LiNbO3-type zinc metatitanate (space group R3c) (+2.4% uniaxial strain along [0001]) was studied in HSE06+BSE, where its lowest direct exciton binding energy equals 0.501 eV, its lowest dipole-allowed exciton energy equals 4.215 eV and its 589 nm refractive index with excitonic contributions included equals 2.419.
L10 PtFe (space group P4/mmm) was studied in PBEsol (remark: not the ground state), where its volume equals 13.3 Å³ per atom. Experimentally, it has a volume of 13.80 Å³/atom (diffraction).
Co3Pt2Fe3 (space group R-3m) was studied in r2SCAN, where its heat of formation equals -0.12 eV atom⁻¹.
HfAuCuIn (space group F-43m) (on the lattice of HfPdCuIn) was studied in PBEsol+SOC, where its density of states within about 0.2 eV of the Fermi energy equals 0.331 states/eV per atom.
Within LDA, Na2IrF6 (sodium hexafluoroiridate(IV)) (space group P-31m) is found to have a net magnetization of 0.10 Bohr magnetons per atom.
AgNaIn2Te4 (space group I-42m) was studied in r2SCAN, where its electron band mass equals 0.11 m_0.
La3ScAl5Ga6 (space group F222) was studied in MACE-MPA-0 (machine-learned potential) (remark: without LO-TO splitting), where its highest phonon wavenumber at q = 0 (without LO–TO splitting) equals 270 cm-1.
Within v2-sregTM, AgFeS2 (silver iron sulfide) (space group P63/mmc) (remark: doubtful) is found to have a density of states within about 0.2 eV of the Fermi energy of 0.882 states/eV per atom.
Within mBEEF, TaWMoS6 (space group Cm) is found to have a density of states within about 0.2 eV of the Fermi energy of 0.299 states/eV per atom.
Within PBEsol, CaCr2S4 (space group P2/m) (spins 120° spiral) is found to have an average nearest-neighbor distance ⟨dNN⟩ of 2.427 Å.
Within PBEsol, orthorhombic tantalum(V) nitride (+1% biaxial strain in the (100) plane) is found to have an E(ε) − E(0) of 2.669 meV/atom and a mean biaxial stress (tension positive) of 3.459 GPa.
Within SOGGA11-X, InHgGaF6 (space group P312) is found to have a theoretical smallest valence-to-conduction band gap at the same k-point of 4.009 eV and a median optical transition energy E_med of 8.937 eV.
La2NiCuGe4 (space group Amm2) was studied in PBEsol, where its volume equals 19.1 Å³ per atom.
VIr (space group Pm-3m) was studied in LDA, where its density of states within about 0.2 eV of the Fermi energy equals 2.075 states/eV per atom, its ⟨vF⟩ equals 2.816 10⁵ m/s, its spin polarisation in the vicinity of the Fermi level equals 12.47 % and its largest atomic spin magnetic moment equals 0.688 μ_B.
Within HSE06, low-temperature monoclinic BaBiO3 (space group P21/c) (+1% biaxial strain in the (001) plane) is found to have a theoretical band gap Eg of 0.68 eV.
RuPd3 (space group Pm-3m) was studied in PBEsol+DMFT, where its max. long-lived d moment (PM state) equals 0.953 μ_B, its largest instantaneous d-shell moment m_inst equals 1.846 μ_B and its ratio of the quasiparticle effective mass to the band mass equals 1.656.